Na3WO4Cl (P4/nmm); rev-vdW-DF2; volume 16.7 Å³ per atom; vs experimental value: volume 16.83 Å³/atom (293 K, diffraction)
orthorhombic FeLaO3 (Pnma, no. 62); vdW-DF2; volume 13.1 Å³ per atom; vs experimental value: volume 12.11 Å³/atom (diffraction)
NaCl-type BaS; PBEsol, at 300 K with vibrations, on the crystal relaxed again in that; volume 32.1 Å³ per atom; vs experimental value: volume 32.58 Å³/atom (diffraction)
CoSn-type PbRh; DFT (PBEsol); volume 20.6 Å³ per atom; vs experimental value: volume 20.61 Å³/atom (diffraction)
orthorhombic europium gallium selenide (EuGa2Se4) (Fddd, no. 70); vdW-DF2; volume 29.2 Å³ per atom; vs experimental value: volume 26.18 Å³/atom (diffraction)
monoclinic potassium tin sulfide (K2Sn2S5) (C2/c, no. 15); DFT (r2SCAN); volume 26.8 Å³ per atom
TiFe (Pm-3m); DFT (PBE); volume 12.9 Å³ per atom; vs experimental value: volume 13.18 Å³/atom (diffraction)
tetragonal CuLaOTe (P4/nmm, no. 129); DFT (PBEsol); volume 19.6 Å³ per atom
orthorhombic chromium chloride (CrCl2) (Pnnm, no. 58); PBE+D3 (remark: D3 may have made this false); volume 21.4 Å³ per atom; vs experimental value: volume 22.88 Å³/atom (diffraction)
zinc-blende AlSb; optB88-vdW; volume 30.0 Å³ per atom; vs experimental value: volume 28.86 Å³/atom (diffraction)
AlB2-type B2Mg; PBEsol, at 300 K with vibrations, on the crystal relaxed again in that; volume 9.6 Å³ per atom; vs experimental value: volume 9.68 Å³/atom (diffraction)
HgSO4 (Pmn21); hybrid DFT (HSE06); volume 13.1 Å³ per atom; vs experimental value: volume 12.59 Å³/atom (diffraction)